HSE06 gives O'3-NaNiO2 (space group C2/m) a calculated band gap of 2.43 eV.
HSE06+D3 predicts that aluminium monotelluride (space group R3m, rhombohedral) has a calculated band gap of 1.16 eV.
r2SCAN0 predicts that MgGaF$_5$ (space group C2/c, monoclinic) has a calculated band gap of 9.65 eV.
HSE06 predicts that AlSbO$_3$ (space group R3m, rhombohedral) has a calculated band gap of 4.34 eV.
r2SCAN gives HfNbP (space group Pnma, orthorhombic) a calculated band gap of 0.00 eV.
HSE06 gives KSnO$_2$ (space group P2$_1$/c, monoclinic) a calculated band gap of 3.44 eV.
r2SCAN gives Co$_2$VAl (space group Fm$\bar{3}$m, cubic) a calculated band gap of 0.00 eV.
HSE06 predicts that RbNaTa2O6 (space group Fm-3m) has a calculated band gap of 3.61 eV.
r2SCAN gives Tc$_2$Ge (space group Pnma, orthorhombic) a calculated band gap of 0.00 eV.
r2SCAN+U gives thortveitite-type chromium(II) pyrophosphate a calculated band gap of 2.25 eV.
DD-RSH-CAM with spin-orbit coupling gives CsCuZrSe3 (space group Cmcm) a calculated band gap of 1.27 eV.
HSE06 predicts that LaOS (space group Cmce, orthorhombic) has a calculated band gap of 2.50 eV. Measurements on it find an optical gap of 2.56 eV (the onset of absorption within the sulphur pairs, at an unstated temperature, by diffuse reflectance, on a powder).
PBEsol predicts that ErRh2B2C (space group I4/mmm) (remark: 4f levels left out) has a calculated band gap of 0.00 eV.
HSE06+D3 predicts that ScSb$_3$Te$_6$ (space group P2$_1$/m, monoclinic) has a calculated band gap of 0.38 eV.
HSE06+D3 gives defect chalcopyrite CdAl$_2$Te$_4$ (space group I$\bar{4}$, tetragonal) a calculated band gap of 2.46 eV.
HSE06 gives Ca$_2$BeN$_2$ (space group I4/mmm, tetragonal) a calculated band gap of 2.00 eV.
HSE06 predicts that Cu$_6$ZnFe$_2$Si$_3$S$_{12}$ (space group I$\bar{4}$, tetragonal) has a calculated band gap of 2.50 eV.
r2SCAN predicts that Sc$_2$GeSe (space group I4$_1$/amd, tetragonal) has a calculated band gap of 0.00 eV.
r2SCAN gives TiFe$_6$Al$_6$ (space group Immm, orthorhombic) a calculated band gap of 0.00 eV.
HSE06 gives calcium monoaluminate (space group P2$_1$/c, monoclinic) a calculated band gap of 6.21 eV.
DD-RSH-CAM with spin-orbit coupling predicts that Ca2PbSi3O9 (space group P-1) has a calculated band gap of 7.08 eV.
HSE06 gives Al$_3$BN$_4$ (space group Cm, monoclinic) a calculated band gap of 5.31 eV.
HSE06 gives Sr6ScAl(BO3)6 (space group R-3) a calculated band gap of 6.90 eV.
r2SCAN gives CaRhCu (space group Ima2, orthorhombic) a calculated band gap of 0.00 eV.
HSE06 gives InCr4S8 (space group F-43m) a calculated band gap of 0.00 eV.
r2SCAN gives KRh6B4 (space group P6/mmm) a calculated band gap of 0.00 eV.
HSE06 gives Co$_2$Mn$_3$O$_8$ (space group Pmn2$_1$, orthorhombic) a calculated band gap of 2.23 eV.
r2SCAN+rVV10 gives SiTe (space group P-3m1) a calculated band gap of 0.00 eV. Experimentally, SiTe (amorphous) has an optical gap of 1.24 eV (mobility edge to mobility edge transition, pump-probe reflectivity).
r2SCAN gives BaRh$_2$Ge$_2$ (space group I4/mmm, tetragonal) a calculated band gap of 0.00 eV.
DD-r2SCANH predicts that KNOF$_2$ (space group Pnma, orthorhombic) has a calculated band gap of 7.97 eV.
r2SCAN gives La2YO3 (space group P-3m1) a calculated band gap of 0.00 eV.
HSE06 gives ordered MgSnAs$_{0.5}$P$_{1.5}$ (space group C2, monoclinic) a calculated band gap of 1.87 eV.